DFT results

[SevenNet-0 (machine-learned potential)] Cs1 Gd1 S2 (P63/mmc, No. 194), neutral point defect Vac(Gd), 32-atom host supercell, chemical potentials taken from the elemental phases: formation energy E_f = 8.3 eV
[r2SCAN+rVV10+SOC] In1 N1 Ti4 (P21/m, No. 11), point defect Pb(In), 1-in-4 replacement: average DOS within approximately ±0.4 eV of the Fermi level = 0.838 states/eV per atom
[MACE-MPA-0+D3(BJ) (machine-learned potential)] Lu4 O7 S1 (Cm, No. 8): ΔHf = -2.9 eV atom⁻¹
[AM05] Al2 Co1 Ru1 (Cmmm, No. 65): average DOS within approximately ±0.4 eV of the Fermi level = 0.631 states/eV per atom
[PBEsol] In1 Sn3, (0001) film, thickness ≈ 11 Å, Pb substituted for the outermost In: ⟨dNN⟩ = 3.245 Å, separation of the outermost nuclei along the surface normal = 8.558 Å, first-neighbor distance from a substitutional site to the film's host atoms = 3.335 Å
[WC] perovskite NaFeF3, (100) facet, 8.5 Å thick film: total magnetic moment per atom = 0.8 μB per atom
[PBE0] Ag1 O3 Ta1 (R-3c, No. 167): calculated widest DOS gap near the Fermi level EF = 4.057 eV, calculated HOMO-LUMO gap = 4.057 eV
[r2SCAN] ordered TaW0.5Mo0.5 (Fm-3m, No. 225): a = 6.442 Å
[r2SCAN+SOC] Ag1 Co1 Ru6 (P4/mmm, No. 123), point defect Au(Ag), 1-in-4 replacement: ΔE_sub = -0.9 eV
[BEEF-vdW] Ge6 Nb2 Ta1 (C222, No. 21): average DOS within approximately ±0.2 eV of the Fermi level = 0.419 states/eV per atom
[HSE06] Ag2 Ge1 S4 Sr1 (I222, No. 23), point defect Cu(Ag), 1-in-8 replacement: calculated widest DOS gap near the Fermi level EF = 1.486 eV, calculated HOMO-LUMO gap = 1.486 eV [observed: undoped Ag2 Ge1 S4 Sr1 (tetragonal Ag2BaGeS4 type, I-42m): band gap = 1.73 eV (powder, diffuse reflectance)]
[HISS] CoPt5 (P-62m), (10-10) surface, 4.1 Å film: workfunction = 5.1 eV
[PBEsol+D3] Al1 Ga6 In1 Se2 Te6 (Cm, No. 8): effective mass of electrons = 0.31 m0
[HISS+SOC] Au1 C2 Li1 (P-6m2, No. 187), (11-20) facet, 16.9 Å thick film: conduction band minimum below the vacuum level = 4.8 eV
[optB86b-vdW] ordered NbAs0.375P0.625 (Pmm2, No. 25), point defect Ta(Nb) (site 8 of 8), 6.25% Ta doping: average DOS within approximately ±0.4 eV of the Fermi level = 0.287 states/eV per atom
[TM] Cr3 Mg1 S8 V1 (R3m, No. 160): largest atomic spin magnetic moment = 2.806 μ_B
[PBEsol] Ag1 Mg1 Sc4 Zn2 (R-3m, No. 166), (11-20) facet, 11.9 Å thick film: average DOS within approximately ±0.2 eV of the Fermi level = 1.076 states/eV per atom
[r2SCAN] Cu1 Ga2 Pd3 (P4/mmm, No. 123), (110) facet, 6.6 Å thick film (remark: doubtful): average DOS within approximately ±0.2 eV of the Fermi level = 0.229 states/eV per atom
[HSE06] Se4 Sn1 V1 (P-1, No. 2): calculated band gap = 0.0 eV
[HSE06] Lu1 O4 V1 (C2/c, No. 15), point defect Re(Lu), 1-in-4 replacement: calculated widest DOS gap near the Fermi level EF = 1.739 eV, calculated HOMO-LUMO gap = 1.739 eV, total spin magnetic moment of the cell = 4 μ_B [observed: undoped Lu1 O4 V1 (I41/amd): band gap = 3.87 eV (luminescence excitation spectra)]
[LDA] Ni4 Ti1 (I4/m, No. 87), (110) facet, 7.9 Å thick film (remark: doubtful: it includes the strain energy of another functional's geometry): surface energy = 2.9 J m-2
[r2SCAN+D3(BJ)] kesterite Cu2ZnSnS4, point defect O(S), 1-in-16 replacement: calculated widest DOS gap near the Fermi level EF = 0.431 eV, calculated HOMO-LUMO gap = 0.431 eV
[HSE12] InB4Sb5 (Imm2), (100) surface, 3.7 Å film: calculated band gap = 1.8 eV
[PBEsol] L12 Ni3In, (311) facet, 4.4 Å thick film: average DOS within approximately ±0.2 eV of the Fermi level = 1.328 states/eV per atom, degree of spin polarisation around EF = -47.11 %, largest atomic spin magnetic moment = 0.522 μ_B